Calculated properties

Task: estimate the r2SCAN result for YCo$_{2}$Al$_{3}$ intermetallic (Imma).
Answer: Y atomic magnetic moment μ(Y) 0.05 Bohr magnetons and Co atomic magnetic moment μ(Co) 1.31 Bohr magnetons

Q: What does r2SCAN give for sodium thallium plutonium fluoride (NaTl$_{2}$PuF$_{6}$) (C2/m)?
A: The Pu atomic magnetic moment μ(Pu) is 4.34 Bohr magnetons.

Q: What does r2SCAN give for copper chromium selenide (Cu$_{3}$CrSe$_{4}$) (I$\bar{4}$2m)?
A: The Cr atomic magnetic moment μ(Cr) is 2.31 Bohr magnetons and the Se atomic magnetic moment μ(Se) is -0.15 Bohr magnetons.

Q: What does r2SCAN+U give for CrFeTeO$_{6}$ (P4$_{2}$nm)?
A: The Fe atomic magnetic moment μ(Fe) is 4.01 Bohr magnetons and the Cr atomic magnetic moment μ(Cr) is -2.40 Bohr magnetons.

Q: What does r2SCAN give for Hf$_{3}$Ti$_{2}$Zn$_{3}$ intermetallic (Immm)?
A: The Ti atomic magnetic moment μ(Ti) is 0.57 Bohr magnetons.

Q: What does r2SCAN+U give for AgMnF5 (P-1)?
A: The Ag atomic magnetic moment μ(Ag) is -0.35 Bohr magnetons.

Q: What does r2SCAN give for potassium calcium neptunium oxide (K$_{3}$Ca$_{2}$NpO$_{6}$) (C2/m)?
A: The Np atomic magnetic moment μ(Np) is 1.85 Bohr magnetons.

Q: What does r2SCAN give for lanthanum rhenium oxide (La$_{6}$ReO$_{12}$) (R$\bar{3}$)?
A: The Re atomic magnetic moment μ(Re) is 0.45 Bohr magnetons.

Task: estimate the r2SCAN result for Ti$_{2}$MoCo intermetallic (Fm$\bar{3}$m).
Answer: Ti atomic magnetic moment μ(Ti) -0.10 Bohr magnetons, Mo atomic magnetic moment μ(Mo) 0.09 Bohr magnetons and Co atomic magnetic moment μ(Co) 0.38 Bohr magnetons

Task: estimate the r2SCAN result for iron cobalt nitride (FeCo$_{3}$N) (Pm$\bar{3}$m).
Answer: Fe atomic magnetic moment μ(Fe) 3.29 Bohr magnetons, Co atomic magnetic moment μ(Co) 1.56 Bohr magnetons and N atomic magnetic moment μ(N) 0.16 Bohr magnetons
Experimentally, FeCo3N (Pm-3m) has an ordered moment of 1.47 μB (film, for Co, 300 K, XMCD).

Q: What does r2SCAN give for sodium plutonium tin sulfide (Na$_{3}$Pu$_{3}$SnS$_{8}$) (R$\bar{3}$m)?
A: The Pu atomic magnetic moment μ(Pu) is 4.70 Bohr magnetons and the Sn atomic magnetic moment μ(Sn) is 0.04 Bohr magnetons.

Task: estimate the r2SCAN result for Sr$_{2}$CaGa$_{2}$ intermetallic (P4/mbm).
Answer: Ca atomic magnetic moment μ(Ca) 0.05 Bohr magnetons

Q: What does r2SCAN+rVV10 give for potassium cerium neptunium selenide (K$_{3}$CeNp$_{2}$Se$_{6}$) (C2/m)?
A: The Ce atomic magnetic moment μ(Ce) is 1.04 Bohr magnetons and the Np atomic magnetic moment μ(Np) is 3.75 Bohr magnetons.

Q: What does r2SCAN+U give for ytterbium copper tungsten oxide (Yb$_{2}$CuWO$_{6}$) (C2/m)?
A: The Yb atomic magnetic moment μ(Yb) is 0.48 Bohr magnetons, the Cu atomic magnetic moment μ(Cu) is 0.08 Bohr magnetons and the W atomic magnetic moment μ(W) is -0.03 Bohr magnetons.

Q: What does r2SCAN+U+rVV10 give for Ag3Mn2Cl8 (C2/m)?
A: The Mn atomic magnetic moment μ(Mn) is 4.39 Bohr magnetons.

Task: estimate the r2SCAN result for 6H-perovskite Ir$_{2}$TiBa$_{3}$O$_{9}$.
Answer: Ti atomic magnetic moment μ(Ti) -0.04 Bohr magnetons and Ir atomic magnetic moment μ(Ir) 0.48 Bohr magnetons

Q: What does r2SCAN+rVV10 give for CsMnS3 (P-1)?
A: The Mn atomic magnetic moment μ(Mn) is 3.03 Bohr magnetons.

Q: What does r2SCAN+U+rVV10 give for CrI2·2H2O (C2/m)?
A: The Cr atomic magnetic moment μ(Cr) is 3.12 Bohr magnetons.

Q: What does r2SCAN+rVV10 give for rubidium titanium vanadium sulfide (Rb$_{2}$TiVS$_{4}$) (Fddd)?
A: The Ti atomic magnetic moment μ(Ti) is 0.57 Bohr magnetons, the V atomic magnetic moment μ(V) is 1.78 Bohr magnetons and the S atomic magnetic moment μ(S) is -0.04 Bohr magnetons.

Task: estimate the r2SCAN result for Y$_{12}$Co$_{6}$Ag intermetallic (Im$\bar{3}$).
Answer: Y atomic magnetic moment μ(Y) 0.14 Bohr magnetons, Co atomic magnetic moment μ(Co) -0.91 Bohr magnetons and Ag atomic magnetic moment μ(Ag) 0.18 Bohr magnetons

Q: What does r2SCAN give for tetragonal Ag₂AlMnS₄ (No. 82)?
A: The Mn atomic magnetic moment μ(Mn) is 3.90 Bohr magnetons and the S atomic magnetic moment μ(S) is -0.05 Bohr magnetons.

Q: What does r2SCAN give for Ca12AuZn6 (Im-3)?
A: The Au atomic magnetic moment μ(Au) is 0.11 Bohr magnetons.

Q: What does r2SCAN give for NiIr$_{4}$ intermetallic (R$\bar{3}$m)?
A: The Ni atomic magnetic moment μ(Ni) is 0.69 Bohr magnetons.

Task: estimate the r2SCAN+U+rVV10 result for (NH$_{4}$)$_{2}$Co(H$_{2}$P$_{2}$O$_{7}$)$_{2}$·2H$_{2}$O (P$\bar{1}$).
Answer: Co atomic magnetic moment μ(Co) 2.64 Bohr magnetons

Q: What does r2SCAN give for Sc$_{5}$ZrSn$_{3}$ intermetallic (P6$_{3}$/mcm)?
A: The Zr atomic magnetic moment μ(Zr) is 0.20 Bohr magnetons and the Sn atomic magnetic moment μ(Sn) is -0.07 Bohr magnetons.

Q: What does r2SCAN give for FeNi$_{3}$Cu intermetallic (P2$_{1}$/m)?
A: The Fe atomic magnetic moment μ(Fe) is 3.10 Bohr magnetons and the Cu atomic magnetic moment μ(Cu) is 0.04 Bohr magnetons.

Task: estimate the r2SCAN+rVV10 result for C$_{14}$H$_{13}$ClCuN$_{2}$O$_{6}$ (P$\bar{1}$).
Answer: Cu atomic magnetic moment μ(Cu) 0.64 Bohr magnetons and Cl atomic magnetic moment μ(Cl) 0.09 Bohr magnetons

Q: What does r2SCAN+rVV10 give for C28H26CuN4O6 (P-1)?
A: The Cu atomic magnetic moment μ(Cu) is 0.64 Bohr magnetons.

Task: estimate the r2SCAN+U+rVV10 result for cesium manganese palladium bromide (Cs$_{2}$MnPdBr$_{6}$) (Fm$\bar{3}$m).
Answer: Mn atomic magnetic moment μ(Mn) 4.38 Bohr magnetons, Pd atomic magnetic moment μ(Pd) -1.07 Bohr magnetons and Br atomic magnetic moment μ(Br) -0.07 Bohr magnetons

Task: estimate the r2SCAN result for barium plutonium hafnium nitride (Ba$_{2}$PuHfN$_{4}$) (P4mm).
Answer: Pu atomic magnetic moment μ(Pu) 3.38 Bohr magnetons

Task: estimate the r2SCAN result for titanium indium carbide (Ti$_{6}$In$_{2}$C) (Fm$\bar{3}$m).
Answer: Ti atomic magnetic moment μ(Ti) 0.52 Bohr magnetons, In atomic magnetic moment μ(In) -0.04 Bohr magnetons and C atomic magnetic moment μ(C) -0.07 Bohr magnetons

Task: estimate the r2SCAN result for LaZrCo$_{10}$ intermetallic (Pmmm).
Answer: La atomic magnetic moment μ(La) -0.26 Bohr magnetons and Zr atomic magnetic moment μ(Zr) -0.47 Bohr magnetons